Computed values

| compound | symmetry | system | theory | remark | result | observed |
|---|---|---|---|---|---|---|
| rhombohedral Pb₇Se₃Te₄ | #166 | R-3m ordering, 43% unlike pairs | vdW-DF-C09 | doubtful: it includes the strain energy of another functional's geometry | formation energy -0.49 eV/atom | - |
| rhombohedral Ge₃Si₄C₃ | #160 | - | PET-OMat-S (machine-learned potential) | - | lowest optical phonon at the zone centre (negative if imaginary) 64.43 cm⁻¹ | - |
| La2Sc3LuO9 | P3m1 | on the lattice of La2Y3LuO9 | HSEsol | - | calculated smallest direct gap 4.861 eV | - |
| orthorhombic Ga₂AsSb | #43 | atomic ordering with I-42d symmetry | HSE06 | - | calculated band gap 1.00 eV | GaAs0.5Sb0.5 (alloy, F-43m): band gap = 0.81 eV |
| MnV5B8 | C2 | -1% biaxial strain in the (100) plane | TASK | doubtful | net magnetic moment 0.20 μB/atom | - |
| rhombohedral Zr₂AuGa₃ | #166 | - | HSE12 | - | calculated band gap 0.00 eV | - |
| otavite (CdCO3) | R-3c | - | AM05 | - | calculated band gap 2.84 eV | - |
| YRu4Si6 | I-42m | -1.5% uniaxial strain along [110] | MACE-MPA-0 (machine-learned potential) | - | volume 16.4 Å³/atom | - |
| orthorhombic Ir₂BC₃ | #42 | - | LDA | doubtful: it includes the strain energy of another functional's geometry | formation energy 0.33 eV/atom | - |
| orthorhombic perovskite strontium zirconium oxide | #62 | under uniaxial strain of +1.2% in the [100] direction | r2SCAN | - | calculated band gap 4.29 eV | - |
| tetragonal Pd₅SnGa | #123 | - | PET-OMAD-S (machine-learned potential) | - | lowest optical phonon at the zone centre (negative if imaginary) 90.75 cm⁻¹ | - |
| monoclinic Hf₂RuGe | #11 | - | vdW-DF3-opt1 | - | density of states within about 0.2 eV of the Fermi level 0.407 states/eV per atom | - |
| SiSe2 | C2221 | - | BEEF-vdW | - | calculated band gap 1.91 eV | SiSe2 (phase not stated): band gap = 2.4 eV |
| orthorhombic Sr₃SiO | #74 | -0.5% biaxial strain parallel to (100) | HSE06 | - | calculated smallest direct gap 0.607 eV; energy relative to the unstrained cell 0.535 meV/atom; mean in-plane stress, positive in tension -0.604 GPa | unstrained Sr3SiO (Pnma): band gap = 0.84 eV (powder, diffuse reflectance) |
| rhombohedral Al₇P₄Sb₃ | #146 | - | PBEsol | without LO-TO splitting | highest zone-center phonon frequency 416 cm-1 | - |
| orthorhombic CS₂ (carbon disulphide) | #62 | under 1.5 GPa pressure | PBEsol+D3(BJ) | - | calculated smallest direct gap 2.148 eV | - |
| NbMnPd6 | P4/mmm | at 10 GPa | r2SCAN | - | elastic constant C13 190.9 GPa; elastic constant C33 318.0 GPa; elastic constant C44 130.8 GPa; largest spin moment on one atom 4.298 μB; Poisson's ratio (Hill average) 0.314; longitudinal speed of sound in a polycrystal 5.697 km/s | - |
| rhombohedral Ta₂W₃Ti₂ | #166 | - | HISS | - | calculated band gap 0.00 eV | - |
| tetragonal Ti₂NbCu₆Al₃ | #123 | -1.5% biaxial strain parallel to (001) | r2SCAN | doubtful | energy relative to the unstrained cell 3.869 meV/atom; mean in-plane stress, positive in tension -2.874 GPa | - |
| Na2Se5 | C2/m | - | PET-MAD-S 1.6 (machine-learned potential) | without LO-TO splitting | highest zone-center phonon frequency 260 cm-1 | - |
| rhombohedral ScMoN₂ | #166 | - | PET-OMAD-S (machine-learned potential) | - | bulk modulus 276 GPa | - |
| cubic MgHf₃C | #221 | - | MS-PBEl | - | volume 18.4 Å³/atom | - |
| Ag8In3Sn | R3m | - | TASK | - | density of states within about 0.4 eV of the Fermi level 0.312 states/eV per atom | - |
| KAlSeS | P-1 | P-1 order with 43% unlike pairs | r2SCAN | - | energy relative to the C2 order -0.884 meV/atom | - |
| rhombohedral Hf₂Mn₃Fe | #166 | - | SevenNet-l3i5 (machine-learned potential) | - | shear modulus (Hill average) 32.23 GPa; Young's modulus (Hill average) 90.39 GPa; elastic constant C11 188.1 GPa; elastic constant C12 113.3 GPa; elastic constant C13 143.5 GPa; elastic constant C33 242.2 GPa | - |
| HfSb | P213 | - | PET-OMat-S (machine-learned potential) | - | longitudinal speed of sound in a polycrystal 3.852 km/s; transverse speed of sound in a polycrystal 1.984 km/s; elastic Debye temperature 234.9 K | - |
| orthorhombic C₂Cl₄N₃P | #63 | -1.5% biaxial strain parallel to (010) | LDA | - | calculated band gap 3.40 eV | - |
| rhombohedral CdZn₄S₂Se₃ | #160 | biaxially strained by +2.4% in the (0001) plane, cell otherwise fixed | Stillinger-Weber (force field) | - | energy relative to the unstrained cell 12.99 meV/atom; mean in-plane stress, positive in tension 3.769 GPa | - |
| CdHgZn4S6 | P3m1 | - | HSE06 | - | mean electron effective mass 0.20 m_e | - |
| MgCdHg2Se4 | P-1 | - | r2SCAN | - | longest distance from Hg to its first shell of neighbours 2.500 Å | - |
| trigonal PbCdZn₂Se₄ | #156 | - | r2SCAN | - | calculated smallest direct gap 1.716 eV | - |
| tetragonal Ti₂Cu₃ | #139 | - | r2SCAN | - | formation energy -0.09 eV/atom | formation enthalpy = -46.8 kJ/mol, or -0.09701 eV/atom (calorimetry) |